CrZr2NbN4 in I-4m2 by DFT (PBEsol) => V/N 11 A^3/atom
C8H5ClN4 in P-1, +1% biaxial strain in the (001) plane by r2SCAN+D3(BJ) (remark: doubtful) => electron effective mass 3.60 m_0
monoclinic Co2 Ni1 Ti3 in C2/c, uniaxial [001] strain of -1.5% by MACE-MPA-0 (machine-learned potential) => energy relative to the unstrained structure 1.679 meV/atom, uniaxial stress (tension positive) -2.623 GPa
cubic perovskite TlNiF3, (110) biaxial strain, ε = +1% by hybrid DFT (HSE06) => V/N 14 A^3/atom
simple hexagonal germanium by DFT (r2SCAN) => density of states within about 0.2 eV of the Fermi energy 0.381 states/eV per atom, average electron speed at the Fermi level 15.80 10⁵ m/s
tetragonal Co1 Fe2 Mn1 in P4/mmm by DFT (LDA) => density of states within about 0.2 eV of the Fermi energy 1.334 states/eV per atom, average electron speed at the Fermi level 2.222 10⁵ m/s, degree of spin polarisation around EF -1.84 %, maximum local spin moment 2.017 μ_B, magnetocrystalline anisotropy energy (MAE, easy axis positive) 0.039 meV/atom, E_MCA/V (easy axis positive) 0.607 MJ/m³
rhombohedral C7 Mo3 Si4 in R3m by DFT (PBEsol) (remark: doubtful: the average over energy may be far from the value at the Fermi level itself, and can even change the other way) => density of states within about 0.4 eV of the Fermi energy 0.356 states/eV per atom
triclinic C4 N5 S3 in P-1 by r2SCAN+D3(BJ) => first-shell N bond distance (max.) 1.627 Å
rhombohedral ordered In0.5Ga0.5As0.25Sb0.75 in R-3m, uniaxial [0001] strain of -1.5% by PET-OMAD-S (machine-learned potential) => V/N 24 A^3/atom
triclinic C8H16N2O8S2 in P-1, under 3 GPa by r2SCAN+D3(BJ) => electron effective mass 3.74 m_0
Rh8Ag in I4/mmm by HSE12s => density of states within about 0.2 eV of the Fermi energy 0.830 states/eV per atom
tetragonal Al1 Co1 Ge1 in P4_2/mmc by DFT (PBEsol) => V/N 14 A^3/atom
orthorhombic In2 N6 Sc3 Y1 in Amm2, ε_biax = -3.6% in the (001) plane, all other strains zero by AM05 => direction-averaged hole mass mh (harmonic mean) 0.493 m_0
B20 manganese silicide in P2_13, uniaxial [001] strain of +1.5% by DFT (PBEsol) => density of states within about 0.2 eV of the Fermi energy 0.687 states/eV per atom, degree of spin polarisation around EF -37.08 %, maximum local spin moment 0.948 μ_B, energy relative to the unstrained structure 2.650 meV/atom, uniaxial stress (tension positive) 5.150 GPa; vs experiment: unstrained MnSi (cubic B20, P213): ordered moment = 0.4 μB (for Mn, 0 K)
ZnTe in P6422, at 2 GPa by hybrid DFT (HSE06) => computed min. direct gap 1.479 eV, direction-averaged hole mass mh (harmonic mean) 0.237 m_0; vs experiment: ZnTe (F-43m) at ambient pressure: band gap = 2.26 eV; ZnTe (zincblende, F-43m) at ambient pressure: hole mass = 0.68 m_e (300 K)
rock-salt LuBi in Fm-3m by DFT (PBEsol) => V/N 29 A^3/atom
tetragonal Co5 Ti3 in P4/mmm by DFT (PBEsol) => elastic modulus C13 136.1 GPa, elastic modulus C33 281.6 GPa, elastic modulus C44 78.40 GPa, maximum local spin moment 1.177 μ_B, Poisson's ratio (Voigt–Reuss–Hill average) 0.333, isotropic aggregate VP 6.123 km/s
Ga4AlAs5 in I-4 by GFN1-xTB (tight binding) => GH 27.28 GPa, aggregate Young's modulus Y (VRH) 69.49 GPa, Poisson's ratio (Voigt–Reuss–Hill average) 0.274, Vickers hardness (empirical model) 4.120 GPa, isotropic aggregate VP 4.271 km/s, transverse elastic wave velocity in the polycrystal 2.384 km/s
tetragonal Ca1 Cd1 La1 in I4mm by vdW-DF-cx => V/N 31 A^3/atom
MgPbSSe in R3m by DFT (PBEsol) => K0 63 GPa
orthorhombic ordered Y3RhAl2.5In0.5Ge2 in Amm2 by hybrid DFT (HSE06) => heat of formation -1.0 eV per atom
Ta3NbCo8Ga4 in Pm-3m, spins alternating (001) planes by MS-B86bl => maximum local spin moment 0.492 μ_B
orthorhombic lithium aluminum diselenide in Fdd2 by hybrid DFT (HSE06) => strong-absorption onset (α = 10 μm⁻¹) 4.862 eV, reflectivity at 589 nm 14.35 %, real refractive index (589 nm) 2.220, optical extinction coefficient at a wavelength of 589 nm 0.000, real refractive index (193 nm) 3.056, optical extinction coefficient at a wavelength of 193 nm 1.481
AgP3O8 in C2/m by DFT (r2SCAN) => median optical transition energy E_med 12.67 eV